Simulation summary

We ran LDA on monoclinic ordered GeSe0.5Te0.5 [Cm, no. 8] (+2% isotropic strain within the (010) plane) and found that its calculated Eg^dir is 0.429 eV. When tetragonal Ba2O3 [I41md, no. 109] is calculated with r²SCAN, the calculated Eg^dir is 3.549 eV. When GeSiO4 [C2] (+2% biaxial strain in the (010) plane) is calculated with GLLB-SC, the calculated Eg^dir is 6.535 eV. We ran LDA on a two-dimensional crystal of platinum diselenide (lattice fixed to that of ZrSe2) and found that its calculated Eg^dir is 1.398 eV. We ran PW91 on monoclinic ordered In0.375Ga0.625N [Pm, no. 6] (+0.5% isotropic strain within the (001) plane) and found that its calculated Eg^dir is 0.606 eV. In experiments on unstrained SiC (3C, F-43m), the smallest direct gap is 5.8 eV (X5v-X1c critical point transition, assigned with band calculation, reflectivity). We ran HSE06@PBE on SiC [Amm2] (+3% biaxial strain in the (001) plane, other dimensions held) and found that its calculated Eg^dir is 1.142 eV. When cubic strontium zirconate [Pm-3m, no. 221] (lattice fixed to that of SrTiO3) is calculated with GGA-PBE, the calculated Eg^dir is 3.587 eV. We ran PW91 on tetragonal PbCdF4 [P4/mmm, no. 123] (under uniaxial strain of +3% in the [110] direction) and found that its calculated Eg^dir is 3.482 eV. When a two-dimensional crystal of indium monosulfide (+1.2% uniaxial strain along the shortest lattice vector) is calculated with HSE, the calculated Eg^dir is 2.874 eV. We ran HSE on rhombohedral Li2TaNbO6 [R3, no. 146] and found that its calculated Eg^dir is 5.043 eV. We ran PBE0@PBE on a sheet of Bi2Te2S (+4% biaxial strain in its plane) and found that its calculated Eg^dir is 2.065 eV. When Zn2SSe [P3m1] (at 2 GPa) is calculated with WC, the calculated Eg^dir is 1.526 eV. When CsLiPb2Cl6 [P4/mmm] (at 1.5 GPa) is calculated with LDA, the calculated Eg^dir is 2.030 eV. We ran B3LYP on rhombohedral ordered Ge0.75Si0.25 [R3m, no. 160] (+3.6% shear deformation between [0001] and [11-20]) and found that its calculated Eg^dir is 1.288 eV. We ran B3LYP on rhombohedral ScSbSe2Te [R3m, no. 160] and found that its calculated Eg^dir is 1.152 eV. Measurements on In3AlP4 (alloy, P63mc) find a band gap of 2.05 eV (nanostructure, 300 K, cathodoluminescence). When In3AlP4 [P3m1] is calculated with HSE03, the calculated Eg^dir is 1.557 eV.